| compound | symmetry | case | theory | remark | result | measured |
|---|---|---|---|---|---|---|
| rhombohedral Y3VO6 | R-3 | - | BEEF-vdW | - | highest spin moment of any atom 1.858 Bohr magnetons | - |
| rhombohedral CaCrF6 | R-3 | - | r²SCAN+rVV10 | - | highest spin moment of any atom 1.723 Bohr magnetons | - |
| trigonal NiRhF6 | P312 | - | LDA+U | - | highest spin moment of any atom 1.753 Bohr magnetons | - |
| K2MnCl4Br2 | I4/mmm | - | PBEsol | - | highest spin moment of any atom 2.820 Bohr magnetons | - |
| tetragonal UGeTe | I4/mmm | - | HSE06 | - | highest spin moment of any atom 1.927 Bohr magnetons | ordered moment = 1.5 μB (for U, 4 K, neutron powder diffraction) |
| (110)-oriented tetragonal TiCo2Sn surface | P4/mmm | 4.3 Å thick film | PBEsol | - | highest spin moment of any atom 0.000 Bohr magnetons | - |
| orthorhombic V2TiO5 | Cmcm | - | HSE06 | - | highest spin moment of any atom 1.631 Bohr magnetons | - |
| rhombohedral Tl2MnSnBr6 | R-3 | - | PBEsol+SOC | - | highest spin moment of any atom 4.316 Bohr magnetons; largest orbital moment magnitude on any atom 0.015 Bohr magnetons | - |
| orthorhombic GdMnGe2O7 | Cmme | - | PBEsol | - | highest spin moment of any atom 6.886 Bohr magnetons | - |
| (010)-oriented monoclinic Li2NiO3 surface | C2/m | 8.4 Å thick film | r2SCAN | - | highest spin moment of any atom 1.873 Bohr magnetons | - |
| VOF2 | Imm2 | sheet, 1 layer | BEEF-vdW | - | highest spin moment of any atom 1.042 Bohr magnetons | - |
| rhombohedral Bi2FeAlO6 | R-3 | - | AM05+U | not the ground state | highest spin moment of any atom 4.352 Bohr magnetons | - |
| (11-20)-oriented trigonal Cs2NaMnH6 surface | P-3m1 | 12.4 Å thick film | r²SCAN+rVV10 | - | highest spin moment of any atom 1.717 Bohr magnetons | - |
| (110)-oriented zircon-type EuCrO4 surface | - | 10.3 Å thick film | r2SCAN | - | highest spin moment of any atom 6.505 Bohr magnetons | - |
| (100)-oriented tetragonal PrTeCl surface | P4/nmm | 4.4 Å thick film | PBEsol+SOC | - | highest spin moment of any atom 1.957 Bohr magnetons; largest orbital moment magnitude on any atom 1.644 Bohr magnetons | - |
| NiAs-type BaO | P63/mmc | W substituting for Ba, 1 in 18 | DD-r²SCANH | doubtful: differences from other cells or methods may come from unequal k-meshes, smearings or other settings | highest spin moment of any atom 1.419 Bohr magnetons | - |
| trigonal PbRuTeO6 | P312 | - | r2SCAN | - | highest spin moment of any atom 1.272 Bohr magnetons | - |
| (10-10)-oriented trigonal Ag2Cr2TiSe6 surface | P-31m | 10.8 Å thick film | HSE06 | - | highest spin moment of any atom 3.159 Bohr magnetons | - |
| rhombohedral MnTiF6 | R-3 | - | PBEsol | - | highest spin moment of any atom 4.288 Bohr magnetons | - |
| cubic LaInF6 | Fm-3m | neutral point defect H_{i}, 32 atoms per supercell | PBEsol+SOC | doubtful: differences from other cells or methods may come from unequal k-meshes, smearings or other settings | highest spin moment of any atom 0.368 Bohr magnetons | - |
| Ag2Cu2TeO6 | - | (010)-oriented slab, film thickness ~9 Å, plane indexed on the ordered lattice, Cr replacing the outermost Cu atoms | HSE06 | - | highest spin moment of any atom 2.440 Bohr magnetons | - |
| monoclinic TiVO4 | P2_1/m | - | PBEsol | - | highest spin moment of any atom 0.708 Bohr magnetons | - |
| TbNbO4 | C2/c | - | PBEsol | - | highest spin moment of any atom 5.853 Bohr magnetons | - |
| (101)-oriented tetragonal Cu2ZrF8 surface | I422 | 9.4 Å thick film | HISS | - | highest spin moment of any atom 0.856 Bohr magnetons | - |